Simulation summary

When a sheet of OsOCl2 [Immm] (2 layers) is calculated with r2SCAN meta-GGA (remark: doubtful), the work function φ is 5.17 eV.
When SrSnF6 [Fm-3m] is calculated with HSE06 hybrid DFT, the E_f is -3.22 eV/atom.
When the (100) surface plane of trinickel boride [Cmcm] (5.4 Å thin film) is calculated with r2SCAN meta-GGA, the mean NN distance is 1.951 Å, the geometric slab thickness excluding atomic radii is 4.152 Å and the shortest interatomic distance d_min is 1.919 Å.
Experiment gives GaAl2N3 (alloy, P63mc) a band gap of 4.87 eV (film, optical transmittance and reflectance). We ran sX-LDA on the (10-10) surface plane of GaAl2N3 [P31m] (4.7 Å thin film) and found that its calculated E_g is 2.41 eV.
We ran HSE06 hybrid DFT on a Cd-on-Mg substitution (CdMg) (next to 12 Mg) in Mg7Sb [Fm-3m] (1/28 substitution) and found that its mean density of states in a window of roughly ±0.4 eV centred on E_F is 0.299 states/eV per atom.
In the lab, Ga2S3 (Cc) shows a volume of 21.34 Å³/atom (294 K, diffraction). When alpha′-gallium sesquisulfide [Cc] is calculated with DFT-LDA, the V/N is 20.4 Å^3/atom.
We ran GGA-PBEsol on the (001) surface of La3Ag3In [P-1] (14.6 Å film) and found that its specific surface energy is 0.86 J/m2.
When a neutral In monovacancy (VIn) (site 5 of 7) in In7N6As [P1] (relative to the pure elements, supercell of 28 atoms) is calculated with DFT-LDA (remark: doubtful: it includes the strain energy of another functional's geometry), the formation energy E_f is 3.14 eV.
When InSn3 [I4/mmm] is calculated with HISS, the calculated E_g is 0.00 eV.
We ran r2SCAN meta-GGA on the (100) surface of AcZn2VN4 [I-42m] (8.0 Å film) and found that its calculated E_g is 0.79 eV.
We ran GGA-PBEsol on a neutral Au-on-La antisite (14-fold site) in La5Pd2Au [I4/mcm] (32-atom cell, from the pure elements) and found that its formation energy E_f is -0.82 eV.
When an In-on-Ni substitution (InNi) in B2 nickel monoaluminide (1/16 substitution) is calculated with r2SCAN meta-GGA, the mean density of states in a window of roughly ±0.4 eV centred on E_F is 0.373 states/eV per atom.
We ran PET-OMat-S (machine-learned potential) on MgLaZnIn2 [I-4m2] (remark: without LO-TO splitting) and found that its highest-frequency Γ mode without LO–TO splitting is 232 cm^-1.
When a (11-20)-oriented slab of BaPdAs (approximately 9 Å thick, with Co on the outermost Pd sites) is calculated with vdW-DF2, the magnetization M is 0.31 Bohr magnetons per atom.
When a neutral Au monovacancy (VAu) (site 1 of 7) in Au13Ag3 [Amm2] (32-atom supercell, Au-rich conditions) is calculated with HSE06 hybrid DFT (remark: doubtful: it includes the strain energy of another functional's geometry), the formation energy E_f is 0.74 eV.
We ran HSE06 hybrid DFT on the (101) surface of Y5PtZn4 [P4/mmm] (3.5 Å film) and found that its work function φ is 3.54 eV.